[LDA] SnGeSeTe (space group Pm): E_f = -0.18 eV/atom
[GGA-PBE] PtNiAl3 (space group P3m1): electronic density of states near the Fermi level (within about 0.2 eV) = 0.217 states/eV per atom
[LDA] IrInBi (space group F4̄3m), silicon-on-bismuth substitution, 1 in every 8 substituted: substitution energy E_sub = -0.18 eV
[rev-vdW-DF2] (110)-oriented chalcopyrite-type ZnSnSb₂ surface, film thickness 8.9 Å: valence band maximum below the vacuum level = 4.56 eV
[PET-OMAD-S (machine-learned potential)] TiPtSiGe (space group Pmc21) (remark: doubtful: it relaxed to a cell whose proportions differ from the given one's by over 8%): V/N = 15.4 A^3/atom
[WC] ordered Mo₀.₅W₀.₅Co₂ (space group F4̄3m): electronic density of states near the Fermi level (within about 0.4 eV) = 1.508 states/eV per atom, spin polarization ratio near the Fermi energy = -16.61 %, max. atomic spin moment ms = 0.562 μ_B
[r²SCAN+rVV10] (112̄0)-oriented ordered Zn₀.₅Hg₀.₅Te surface (space group R3m), film thickness 9.0 Å: EA = 3.88 eV
[PET-OMat-S (machine-learned potential)] Hf₃SnC₄ (space group P4̄3m): V/N = 16.2 A^3/atom
[GGA-PBEsol] Pt₂Si (space group P6̄2m): E_f = -0.67 eV/atom [lab value: Pt2Si (I4/mmm): formation enthalpy = -213.4 kJ/mol]
[GGA-PBE] (110)-oriented TiSnSe₄ surface (space group Imma), film thickness 10.6 Å: EA = 5.34 eV
[r²SCAN] (100)-oriented Hf₃Ge₂ surface (space group P4/mbm), film thickness 10.6 Å: WF = 3.87 eV
[PBE+D3] Sb₂S₃ (space group Pnma), 2D sheet, 1 ML: E_f = -0.19 eV/atom
[AM05] (101̄0)-oriented TaTiB₂ surface (space group R3̄m), film thickness 5.6 Å: WF = 3.74 eV
[optB88-vdW] ordered ZnS₀.₈Se₀.₂ (space group R3m): theoretical direct gap Eg,dir = 1.584 eV
[LDA] WSSe (space group P3m1), 2D sheet, 1 ML: theoretical direct gap Eg,dir = 1.712 eV [lab value: WSSe (alloy, P63/mmc): optical gap = 1.77 eV (1 layer, micro-photoluminescence peak)]
[r²SCAN] WMo3N4 (space group P-3m1): electronic density of states near the Fermi level (within about 0.4 eV) = 0.377 states/eV per atom